Compound & Space group & Case & Method & Remark & Result & measured \\
\hline
ordered Hf0.5Zr0.5Fe2 & F-43m & - & GAM & - & magnetic moment per atom 1.21 μ_B/atom & - \\
RbKMoCl4Br2 & C2 & uniaxially strained by +1.2% along [001] & PBEsol & - & V/N 28.1 Å3/atom & - \\
Rb2Na2Ag2SbP & Pm & - & PBEsol & - & strong optical absorption onset E_onset at 10 μm⁻¹ 1.452 eV; reflectance at 589 nm 38.38 %; n(589 nm) 3.798; optical constant k at λ = 589 nm 1.278; n(193 nm) 0.880; optical constant k at λ = 193 nm 1.157 & - \\
K2PdHg2Cl8 & C2/m & - & r²SCAN+rVV10 & - & ⟨d⟩ from the K site to its 10 NNs 3.343 Å & - \\
Al4PBiSb2 & I-42m & - & TASK & - & electron effective mass m* 0.28 m_e & - \\
Sr3Sc2TiO9 & P-3m1 & - & r2SCAN & - & ΔEf -3.21 eV/atom & - \\
Hf2N2Se & P-3m1 & - & HSE12 & - & strong optical absorption onset E_onset at 10 μm⁻¹ 3.882 eV; reflectance at 589 nm 23.74 %; n(589 nm) 2.901; optical constant k at λ = 589 nm 0.000; n(193 nm) 2.717; optical constant k at λ = 193 nm 2.199 & - \\
C4H2N4S4 & C2/c & under 1.5 GPa pressure & r²SCAN+D3(BJ) & doubtful & reciprocal of the direction-averaged inverse hole effective mass 2.665 m_e & - \\
Mn3Ge & Pm-3m & uniaxially strained by -3% along [001] & WC & - & density of states N(E) averaged over approximately EF ± 0.2 eV 1.100 states/eV per atom; mean Fermi speed 1.924 10⁵ m/s; spin polarization near the Fermi level 59.06 %; maximum local spin moment 1.651 μ_B; MAE (positive for easy axis) 0.074 meV per atom; magnetocrystalline anisotropy constant K (K > 0 for an easy axis) 1.007 MJ/m³ & unstrained Mn3Ge (D0_19, P63/mmc): ordered moment 2.4 μB (for Mn, 77 K, composition Mn3.4Ge); unstrained Mn3Ge (D0_22, I4/mmm): magnetic anisotropy constant 0.91 MJ/m³ (298 K) \\
PbNiC2O6 & R-3m & - & r2SCAN & doubtful & electron effective mass m* 1.80 m_e & - \\
MnCoSb3 & Cmmm & - & rev-vdW-DF2 & - & V/N 20.9 Å3/atom & - \\
Zn4O3Se & I-42m & - & PBEsol & - & V/N 13.9 Å3/atom & - \\
Hf2CrMn3 & R-3m & +2.4% isotropic strain within the (10-10) plane & PBEsol & doubtful & strain energy per atom 13.56 meV per atom & - \\
Pt (platinum) & Fm-3m & uniaxially strained by -1.2% along [001] & LDA & - & calculated band gap Eg 0.00 eV & unstrained Pt (Fm-3m): band gap 0 eV (a metal, no gap) \\
Zn2Hg2SeTe3 & Cm & - & HLE16 & - & reciprocal of the direction-averaged inverse hole effective mass 0.187 m_e & - \\
C12H10Cl2ZnN2O4 & P-1 & +3% uniaxial strain along [100], other dimensions held & rVV10 & - & calculated direct gap Eg,dir 2.461 eV & - \\
Ti3Nb & Pmmn & +0.75% shear deformation between [100] and [010] & r2SCAN & - & density of states N(E) averaged over approximately EF ± 0.2 eV 1.181 states/eV per atom; strain energy per atom 0.118 meV per atom; σ_shear 0.279 GPa & - \\
NbV3Ge8 & Immm & - & r2SCAN & - & V/N 15.0 Å3/atom & - \\
Ti2SbBi & R-3m & - & HSE06 & - & lowest optical phonon frequency at Γ (imaginary shown as negative) 110.2 cm-1 & - \\
coesite (SiO2) & C2/c & +2% biaxial strain in the (100) plane, other dimensions held & r2SCAN & - & reciprocal of the direction-averaged inverse hole effective mass 3.179 m_e; median optical transition energy 14.19 eV; strain energy per atom 6.337 meV per atom; average in-plane stress (σxx + σyy)/2 (tensile > 0) 4.901 GPa & - \\
CrRuIrGa & R3m & uniaxially strained by -2% along [1-100] & HSEsol & - & magnetic moment per atom 0.00 μ_B/atom & - \\
NiCo3Al4 & P4/mmm & - & r2SCAN & - & density of states N(E) averaged over approximately EF ± 0.2 eV 0.546 states/eV per atom; GH 92.35 GPa; E_Hill 238.9 GPa; C11 299.9 GPa; C12 111.6 GPa; C13 175.7 GPa & - \\
MnCo7 & I4/mmm & - & PET-OMat-S (machine-learned potential) & - & ΔEf 0.07 eV/atom & - \\
KAuCdS2 & P2/c & -0.5% uniaxial strain along [100] & PBEsol & - & calculated band gap Eg 1.94 eV & - \\